{"compound": "orthorhombic barium nickel fluoride", "space_group": "Cmc2_1", "method": "revPBE+D3", "formation energy [eV/atom]": -2.75}
{"compound": "monoclinic Pb2Nb2O3(SeO3)4", "space_group": "C2/c", "method": "HSEsol", "volume [Å³/atom]": 15.3, "experiment": "volume 15.45 Å³/atom (293 K, diffraction)"}
{"compound": "hexagonal YCo3B2", "space_group": "P6/mmm", "method": "DFT-LDA", "longitudinal speed of sound [km/s]": 7.43, "transverse speed of sound [km/s]": 4.24, "Debye temperature [K]": 645, "experiment": "Debye temperature 573 K (calorimetric, specific heat)"}
{"compound": "scheelite-type gadolinium lithium fluoride", "method": "DFT (PBEsol)", "volume [Å³/atom]": 12.3}
{"compound": "NaCl-type strontium telluride", "method": "OFR2", "elastic constant C33 [GPa]": 88.3, "elastic constant C44 [GPa]": 15.8, "elastic constant C66 [GPa]": 15.8}
{"compound": "monoclinic Pr2Te4O11", "space_group": "C2/c", "system": "using the r²SCAN-relaxed structure", "method": "DD-RSH-CAM", "remark": "4f levels left out", "computed band gap [eV]": 5.75}
{"compound": "cubic calcium titanium oxide", "space_group": "Pm-3m", "method": "B3LYP", "volume [Å³/atom]": 11.6, "experiment": "CaTiO3 (Pnma): volume 11.17 Å³/atom (298 K, diffraction)"}
{"compound": "rhombohedral thallium bismuth telluride", "space_group": "R-3m", "system": "at the r2SCAN+rVV10 geometry", "method": "evGW0", "computed least direct gap [eV]": 0.80}
{"compound": "Mn2Al3Si3O11(OH)3", "space_group": "P21/m", "method": "r2SCAN+D3", "remark": "D3 may have made this false", "formation energy [eV/atom]": -2.65}
{"compound": "Bi4O3(BO3)2", "space_group": "P21/c", "method": "revPBE", "volume [Å³/atom]": 14.8, "experiment": "volume 13.55 Å³/atom (diffraction)"}
{"compound": "Mn3O4", "space_group": "I41/amd", "method": "PBEsol, Reuss's bound, as under hydrostatic pressure", "bulk modulus [GPa]": 130, "experiment": "bulk modulus 134 GPa (tetragonal spinel, powder, high-pressure XRD)"}
{"compound": "calcite-type vanadium borate", "space_group": "R-3c", "system": "at the r2SCAN+U geometry", "method": "G0W0 from r2SCAN+U with spin-orbit coupling", "computed band gap [eV]": 2.41}
{"compound": "rhombohedral thallous sulfide", "space_group": "R3", "system": "at the r2SCAN+rVV10 geometry", "method": "DD-RSH-CAM with spin-orbit coupling", "computed band gap [eV]": 1.17, "experiment": "band gap 1.12 eV (anti-CdI2-type superstructure, optical absorption)"}
{"compound": "monoclinic potassium lead chloride", "space_group": "P2_1/c", "method": "r2SCAN+rVV10, corrected for spin-orbit coupling", "remark": "it relaxed far from the starting structure", "formation energy [eV/atom]": -1.61}
{"compound": "α-tin monoselenide", "space_group": "Pnma", "method": "B3LYP", "lattice constant a [Å]": 12.720, "lattice constant b [Å]": 4.174, "lattice constant c [Å]": 5.045, "experiment": "a = 11.501, b = 4.153, c = 4.445 Å (orthorhombic Pnma layered, 295 K, earlier experimental crystal structure, on the paper's own axes)"}
{"compound": "monoclinic Cu2GeS3", "space_group": "Cc", "method": "PBE0", "isotropic shear modulus [GPa]": 35.4, "isotropic Young's modulus [GPa]": 91.7, "isotropic Poisson's ratio": 0.295, "elastic constant C11 [GPa]": 131, "elastic constant C12 [GPa]": 48.8, "elastic constant C13 [GPa]": 41.3}